Simulation summary

1T-vanadium(IV) selenide [P-3m1, trigonal] was studied in r²SCAN+rVV10, where its magnetic moment per atom equals 0.36 μ_B/atom.

Co4Hf3V [Im-3m, cubic] was studied in r2SCAN, where its magnetic moment per atom equals 0.65 μ_B/atom.

Mn2FeSi [F-43m, cubic] was studied in rMGGAC (remark: not the ground state; doubtful), where its magnetic moment per atom equals 0.43 μ_B/atom.

cubic perovskite BaFeO3 (under 6 GPa) was studied in PBEsol+U, where its magnetic moment per atom equals 0.82 μ_B/atom. When BaFeO3 (cubic perovskite, Pm-3m) at ambient pressure is measured, the saturation moment per atom is 0.7 μB (powder, in a saturating field, magnetisation).